First-principles data

## LaNiGe₂ (R3̄m)
DFT-HSE06 results
remark: without LO-TO splitting
ω_max(Γ): 228 cm-1

## RbVBr₆ (C2/m)
DFT-r2SCAN results
remark: without LO-TO splitting
ω_max(Γ): 241 cm-1

## Mg₂Zn₂SeTe₃ (P4̄m2)
DFT (LDA) results
remark: without LO-TO splitting
ω_max(Γ): 315 cm-1

## orthorhombic perovskite LaGaO₃, +4.5% shear deformation between [001] and [010]
DFT-PBEsol results
remark: without LO-TO splitting
ω_max(Γ): 682 cm-1

## ZnTiF6 (Fm-3m)
DFT-PBEsol results
remark: without LO-TO splitting
ω_max(Γ): 668 cm-1

## Cd₂Hg₂Se₃Te (P3m1)
DFT (LDA) results
remark: without LO-TO splitting
ω_max(Γ): 197 cm-1

## Fe2Pd3Au (P4/mmm)
EAM (force field) results
remark: without LO-TO splitting
ω_max(Γ): 237 cm-1

## BaNiZnAs₂ (I4̄m2)
SevenNet-l3i5 (machine-learned potential) results
remark: without LO-TO splitting
ω_max(Γ): 187 cm-1

## Sr₂ZrMnO₆ (Fm3̄m)
DFT-r2SCAN results
remark: not the ground state; without LO-TO splitting
ω_max(Γ): 833 cm-1

## AlSbO₄ (P3₁21), at the lattice parameters of AlAsO₄
r2SCAN+D4 results
remark: without LO-TO splitting
ω_max(Γ): 944 cm-1

## MnC2N2SeS (Cm)
r2SCAN+rVV10 results
remark: not the ground state; without LO-TO splitting
ω_max(Γ): 2153 cm-1

## Hf2SiO (P63/mmc), +1.5% biaxial strain in the (0001) plane
DFT-r2SCAN results
remark: without LO-TO splitting
ω_max(Γ): 444 cm-1

## Ba5In (P4/mmm), -2.4% biaxial strain in the (100) plane
DFT-PBEsol results
remark: without LO-TO splitting
ω_max(Γ): 90 cm-1

## Hg2SeTe (R3m)
Stillinger-Weber (force field) results
remark: without LO-TO splitting
ω_max(Γ): 208 cm-1

## Rb₃CuI₂ (Immm)
DFT (LDA) results
remark: without LO-TO splitting
ω_max(Γ): 98 cm-1

## Zr₂TiHfO₈ (Imm2)
DFT-PBEsol results
remark: without LO-TO splitting
ω_max(Γ): 787 cm-1

## Ca₂NI (P6₃/mmc), pressurized to 1.5 GPa
DFT-PBEsol results
remark: without LO-TO splitting
ω_max(Γ): 474 cm-1

## Sb₂O₂Te (I4/mmm)
DFT-HSE06 results
remark: without LO-TO splitting
ω_max(Γ): 378 cm-1

## wurtzite GaN (P6₃mc)
DFT-r2SCAN results
remark: without LO-TO splitting
ω_max(Γ): 697 cm-1
experiment: highest zone-centre phonon = 692 cm⁻¹ (300 K, inelastic x-ray scattering)

## Hf₃MoRu₂ (P4/mmm)
DFT-r2SCAN results
remark: without LO-TO splitting
ω_max(Γ): 222 cm-1

## TiAgAl (P6₃/mmc), at the lattice parameters of TiPdAl
DFT-r2SCAN results
remark: without LO-TO splitting
ω_max(Γ): 322 cm-1

## full-Heusler TaFe₂Al (Fm3̄m), +0.8% (110) biaxial strain
DFT-PBEsol results
remark: without LO-TO splitting
ω_max(Γ): 347 cm-1

## Mo4GeC2Sb (P-6m2)
DFT-PBEsol results
remark: without LO-TO splitting
ω_max(Γ): 615 cm-1

## gamma′-Ni₃Al, +3.6% (110) biaxial strain
DFT-HSE06 results
remark: without LO-TO splitting
ω_max(Γ): 327 cm-1

## HfS2 (R-3m)
r2SCAN+D3(BJ) results
remark: without LO-TO splitting
ω_max(Γ): 336 cm-1
experiment: HfS2 (P-3m1): highest zone-centre phonon = 338 cm⁻¹ (Raman at room temperature)

## Ir₂Hg₅ (C2/m)
DFT-HSE06 results
remark: without LO-TO splitting
ω_max(Γ): 173 cm-1

## VPt3 (Pm-3m), +2% uniaxial strain along [111], other dimensions held
DFT-r2SCAN results
remark: without LO-TO splitting
ω_max(Γ): 181 cm-1

## SiO₂ (C2), +1.5% [100] uniaxial strain, lateral dimensions fixed
DFT-PBEsol results
remark: without LO-TO splitting
ω_max(Γ): 1165 cm-1
experiment: unstrained SiO2 (rutile (stishovite), P42/mnm): highest zone-centre phonon = 967 cm⁻¹ (Raman scattering)

## Co₃TlAl₂ (P4/mmm)
DFT-r2SCAN results
remark: without LO-TO splitting
ω_max(Γ): 403 cm-1

## SiSe₂ (I4̄2d), pressurized to 6 GPa
DFT-r2SCAN results
remark: without LO-TO splitting
ω_max(Γ): 469 cm-1
experiment: SiSe2 (bulk chain structure of edge-sharing tetrahedra, Ibam) at ambient pressure: highest zone-centre phonon = 515 cm⁻¹ (Raman)

## Ti₄IrAu (P4/mmm)
PET-OMat-S (machine-learned potential) results
remark: without LO-TO splitting
ω_max(Γ): 327 cm-1

## Heusler HfPd₂Sn (Fm3̄m)
HISS+SOC results
remark: without LO-TO splitting
ω_max(Γ): 148 cm-1